Simulation summary

We ran PBEsol on TaNiGe in P6_3mc, #186 (remark: without LO-TO splitting) and found that its highest-frequency Γ mode without LO–TO splitting is 273 cm-1.
When In2GaTeSe2 in P3m1 is calculated with rVV10 (remark: without LO-TO splitting), the highest-frequency Γ mode without LO–TO splitting is 239 cm-1.
When zhangpeishanite (BaFCl) ([001], [110] shear strain component = +1.2%) is calculated with r2SCAN+D4 (remark: without LO-TO splitting), the highest-frequency Γ mode without LO–TO splitting is 287 cm-1.
We ran PBEsol on TiCoAl in I4mm, #107 (remark: without LO-TO splitting) and found that its highest-frequency Γ mode without LO–TO splitting is 353 cm-1.
We ran PBEsol on CdZn2Se3 in P3m1, #156 (under an applied pressure of 1.5 GPa) (remark: without LO-TO splitting) and found that its highest-frequency Γ mode without LO–TO splitting is 234 cm-1.
When ordered Mg0.25Hg0.25Zn0.5Te in P3m1, #156 (biaxially strained by -1% in the (0001) plane) is calculated with r2SCAN (remark: without LO-TO splitting), the highest-frequency Γ mode without LO–TO splitting is 278 cm-1.
We ran HSE12s on LaSc2Cu in P4mm, #99 (keeping the LaY2Cu lattice) (remark: without LO-TO splitting) and found that its highest-frequency Γ mode without LO–TO splitting is 158 cm-1.
We ran PBEsol on stannite-type Cu2CdSnS4 ([100] axis strained uniaxially by +3.6%) (remark: without LO-TO splitting) and found that its highest-frequency Γ mode without LO–TO splitting is 335 cm-1.
We ran HSE12s on VNi in P2_1/m, #11 (remark: without LO-TO splitting) and found that its highest-frequency Γ mode without LO–TO splitting is 306 cm-1.
We ran SevenNet-l3i5 (machine-learned potential) on SrAu4ZnIn in I-4m2 (remark: without LO-TO splitting) and found that its highest-frequency Γ mode without LO–TO splitting is 186 cm-1.
When LuBrI2 in P2_1/m, #11 (biaxially strained by +1.5% in the (010) plane) is calculated with HSE06+D3(BJ) (remark: without LO-TO splitting), the highest-frequency Γ mode without LO–TO splitting is 167 cm-1.
When ordered PbS0.2Te0.8 in R3m, #160 is calculated with PBEsol (remark: without LO-TO splitting), the highest-frequency Γ mode without LO–TO splitting is 202 cm-1.
We ran GFN1-xTB (tight binding) on B4P3Sb in P3m1, #156 (remark: without LO-TO splitting) and found that its highest-frequency Γ mode without LO–TO splitting is 782 cm-1.
When MgCeCo2P2 in P-3m1, #164 is calculated with BEEF-vdW (remark: without LO-TO splitting), the highest-frequency Γ mode without LO–TO splitting is 392 cm-1.
When BaSr2Ga4O9 in R32 (on the lattice of BaSr2In4O9) is calculated with r2SCAN (remark: doubtful; without LO-TO splitting), the highest-frequency Γ mode without LO–TO splitting is 516 cm-1.
We ran LDA on stannite Cu2HgGeTe4 in I-42m, #121 (remark: without LO-TO splitting) and found that its highest-frequency Γ mode without LO–TO splitting is 222 cm-1.
When ordered Sr0.5Ba0.5Al in Amm2, #38 is calculated with PBEsol (remark: without LO-TO splitting), the highest-frequency Γ mode without LO–TO splitting is 315 cm-1.
When Ti2IrSi5 in C222 is calculated with PET-OMat-S (machine-learned potential) (remark: without LO-TO splitting), the highest-frequency Γ mode without LO–TO splitting is 424 cm-1.
We ran HSE06+D3(BJ) on 1T-NbTe2 in P-3m1 (remark: without LO-TO splitting) and found that its highest-frequency Γ mode without LO–TO splitting is 283 cm-1. In experiments on NbTe2 (monoclinic distorted 1T, C2/m), the highest zone-centre phonon is 254.1 cm⁻¹ (Raman spectroscopy).
We ran MACE-MPA-0+D3(BJ) (machine-learned potential) on HfSnPt2Se8 in P2/m, #10 ([100] axis strained uniaxially by -2.4%) (remark: without LO-TO splitting) and found that its highest-frequency Γ mode without LO–TO splitting is 233 cm-1.
When ordered BaCaSi0.5Ge0.5Se4 in Pm, #6 is calculated with r2SCAN (remark: without LO-TO splitting), the highest-frequency Γ mode without LO–TO splitting is 446 cm-1.
When RhCo5 in P4/mmm, #123 is calculated with r2SCAN (remark: without LO-TO splitting), the highest-frequency Γ mode without LO–TO splitting is 271 cm-1.
When Ir4S3OCl4 in P3m1 is calculated with rVV10 (remark: without LO-TO splitting), the highest-frequency Γ mode without LO–TO splitting is 457 cm-1.
We ran r2SCAN on SnHg2Zn2Te5 in R3m, #160 (remark: without LO-TO splitting) and found that its highest-frequency Γ mode without LO–TO splitting is 173 cm-1.
When CaSb2SnO6 in R3 (+0.75% shear strain between [1-100] and [0001]) is calculated with r2SCAN (remark: without LO-TO splitting), the highest-frequency Γ mode without LO–TO splitting is 718 cm-1.
When ordered MgSn0.5Si0.5P2 in I-4, #82 is calculated with PBEsol (remark: without LO-TO splitting), the highest-frequency Γ mode without LO–TO splitting is 461 cm-1.
We ran r2SCAN on thortveitite-type In2Si2O7 ([001] axis strained uniaxially by -2%) (remark: without LO-TO splitting) and found that its highest-frequency Γ mode without LO–TO splitting is 1162 cm-1. In the lab, unstrained In2Si2O7 (C2/m) shows a highest zone-centre phonon of 1175 cm⁻¹ (infrared spectroscopy).
We ran PBEsol on In4AlN3Sb2 in Imm2, #44 (remark: without LO-TO splitting) and found that its highest-frequency Γ mode without LO–TO splitting is 638 cm-1.
We ran r2SCAN on ordered In0.5Ga0.5P in Pmc2_1, #26 (remark: without LO-TO splitting) and found that its highest-frequency Γ mode without LO–TO splitting is 369 cm-1. Measurements on In0.5Ga0.5P (alloy, F-43m) find a highest zone-centre phonon of 372 cm⁻¹ (infrared transmission).
We ran MACE-MPA-0 (machine-learned potential) on MgLaPd2Si in I-4m2 (remark: without LO-TO splitting) and found that its highest-frequency Γ mode without LO–TO splitting is 285 cm-1.
When BeCdSe2 in Cm, #8 (under an applied pressure of 1 GPa) is calculated with r2SCAN (remark: without LO-TO splitting), the highest-frequency Γ mode without LO–TO splitting is 505 cm-1.
We ran PBEsol on MgPb3Ga4O10 in P1, #1 (remark: without LO-TO splitting) and found that its highest-frequency Γ mode without LO–TO splitting is 694 cm-1.